compound	space group	case	theory	remark	result	measured
HfVSe₂S₂	P-3m1	2:2 superlattice	r²SCAN+rVV10	-	density of states within about 0.4 eV of the Fermi energy 0.491 states/eV per atom; spin polarisation in the vicinity of the Fermi level 79.38 %; largest on-site spin moment 1.433 μ_B	-
hexagonal Nd₂O₃	-	-	r²SCAN	doubtful: the cell isn't fully relaxed	mean atomic volume 15 Å3/atom	Nd2O3 (P321): volume 15.35 Å³/atom (diffraction)